DFT results

Crystal, Space group, Case, Method, Remark, Result, measured
Nb₃Mo₂Cu, "P4/mmm, No. 123", -, r²SCAN, -, ρ 9.158 g cm⁻³; ⟨dNN⟩ 2.747 Å; unit-cell parameter a 3.250 Å; c 9.172 Å; average nearest-neighbor distance at the 14-coordinate Nb site 2.943 Å, -
CaScAl₆, "P4/mmm, No. 123", -, r²SCAN, -, average volume per atom 18.2 A^3/atom, -
Mg3ZnIn2P2N8, P1, -, HSE06, -, average volume per atom 11.8 A^3/atom, -
C11b Cr₂Al, "I4/mmm, No. 139", +1% uniaxial strain along [100], MS-B86bl, -, density of states within about 0.2 eV of the Fermi energy 0.770 states/eV per atom; mean Fermi speed 3.044 10⁵ m/s, -
Ti2Co3Cu, R-3m, -, PET-OMat-S (machine-learned potential), -, "second-order elastic constant C44 68.87 GPa; VRH Poisson's ratio 0.307; vL (polycrystal) 6.069 km s⁻¹; speed of sound (shear waves, polycrystal) 3.200 km s⁻¹; Debye temperature derived from elastic moduli 458.1 K", -
C₃H₆N₈, "P1̄, No. 2", at 1 GPa, rVV10, doubtful, hole effective mass mh* harmonically averaged over directions 2.708 m₀, -
pyrochlore-type In₂Si₂O₇, -, "+2% biaxial strain in the (001) plane, other dimensions held", PBEsol, -, calculated minimum direct band gap 2.039 eV, -
B4 ZnO, -, +1.2% biaxial strain in the (10-10) plane, Tersoff (force field), -, average volume per atom 11.9 A^3/atom, "unstrained ZnO (P63mc): volume 11.90 Å³/atom (293 K, diffraction)"
Pd₄CuIn₅, "P3m1, No. 156", -, r²SCAN, -, density of states within about 0.2 eV of the Fermi energy 0.415 states/eV per atom, -
RbLiZrF6, P312, -, HSE06, doubtful, electron effective mass 5.53 m₀, -
B2 IrAl, Pm-3m, +1.5% biaxial strain in the (111) plane, r2SCAN+rVV10, -, E_strain 9.117 meV atom⁻¹; average of the two in-plane principal stresses (tension taken as positive) 7.122 GPa, -
Sn3SiS4Se4, P2/m, "+1.5% biaxial strain in the (100) plane, other dimensions held", mBJ, -, hole effective mass mh* harmonically averaged over directions 1.550 m₀, -
LuFeSi, "P6̄2m, No. 189", -, PET-OMat-S (machine-learned potential), without LO-TO splitting, ω_max(Γ) 342 cm^-1, -
MgZn2Cl6, C2/m, on the lattice of MgMn2Cl6, HSE06, -, calculated electronic band gap 5.71 eV, -
Sc₄N₂Te₃, "Pnma, No. 62", -3% uniaxial strain along [100], PBEsol, -, E_strain 5.164 meV atom⁻¹; uniaxial normal stress (compression negative) -2.512 GPa, -
Ba₂Cu₂AsSbF₂, "P4mm, No. 99", +1.2% biaxial strain in the (001) plane, PET-MAD-S 1.6 (machine-learned potential), -, average volume per atom 21.9 A^3/atom, -
Hg₇Se₆Te, "R3m, No. 160", -, SevenNet-l3i5 (machine-learned potential), -, formation energy per atom -0.20 eV/atom, -
SnSe2, R-3m, -, r2SCAN+D3(BJ), -, average volume per atom 26.7 A^3/atom, SnSe2 (P-3m1): volume 25.73 Å³/atom (diffraction)
Mn₃Ir, "Pm3̄n, No. 223", -, PBEsol, not the ground state, density of states within about 0.2 eV of the Fermi energy 1.318 states/eV per atom; spin polarisation in the vicinity of the Fermi level 7.05 %; maximum local spin moment 1.047 μ_B, Mn3Ir (phase not stated): ordered moment 2.6 μB (for Mn)
YLuAl₂O₆, "P3̄m1, No. 164", +1% uniaxial strain along [1-100], HSE06, -, calculated minimum direct band gap 5.670 eV, -
CsRb₃Pb₂Sb₄, "Amm2, No. 38", on the lattice of CsRb3Pt2Sb4, LDA, doubtful, density of states within about 0.2 eV of the Fermi energy 0.742 states/eV per atom, -
kesterite-type ZnCu₂GeSe₄, -, -, PET-OMat-S (machine-learned potential), -, "second-order elastic constant C44 38.02 GPa; VRH Poisson's ratio 0.301; vL (polycrystal) 4.279 km s⁻¹; speed of sound (shear waves, polycrystal) 2.282 km s⁻¹; Debye temperature derived from elastic moduli 268.7 K", "ZnCu2GeSe4 (I-42m): Debye temperature 260 K (polycrystal, from elastic constants, from ultrasonic pulse-echo speeds of sound)"
AlB₄Sb₃As₂, "R3m, No. 160", -, LDA, doubtful: it includes the strain energy of another functional's geometry, formation energy per atom 0.34 eV/atom, -
Sr₃N₂, "C2/m, No. 12", -, PBEsol, -, hole effective mass mh* harmonically averaged over directions 1.395 m₀, -
TaNbFe, "Fmmm, No. 69", -, PBEsol, -, wavenumber of the lowest-lying optical phonon at the Brillouin zone centre (negative if imaginary) 90.86 cm^-1, -
Sr₄AgAu₂Bi, "R3̄m, No. 166", -, HSE06, -, density of states within about 0.2 eV of the Fermi energy 0.335 states/eV per atom, -
Na₂ZnSnSe₄, "I4̄2m, No. 121", at 1 GPa, evGW0@r2SCAN, -, calculated electronic band gap 3.00 eV, -
FeNi₃Pt₄, "I4/mmm, No. 139", -, SevenNet-l3i5 (machine-learned potential), -, B0 248 GPa, -
BaMg₂Si₂O₇, "C2/c, No. 15", +1% uniaxial strain along [100], HSE06, -, calculated minimum direct band gap 6.535 eV; hole effective mass mh* harmonically averaged over directions 5.200 m₀, -
PNO₂F₆, "C2/m, No. 12", +1% biaxial strain in the (001) plane, BLYP+D3(BJ), -, E_strain 0.519 meV atom⁻¹; average of the two in-plane principal stresses (tension taken as positive) 0.637 GPa, -
Sc₂PdGa₂, "Amm2, No. 38", on the lattice of Sc2NiGa2, PBEsol, -, density of states within about 0.2 eV of the Fermi energy 0.691 states/eV per atom, -
Ga₄AlAs₅, "I4̄, No. 82", +1.5% biaxial strain in the (001) plane, PBEsol, -, calculated electronic band gap 0.48 eV, "Al0.2Ga0.8As (alloy, F-43m): band gap 1.7 eV (film, host layers of quantum well solar cell)"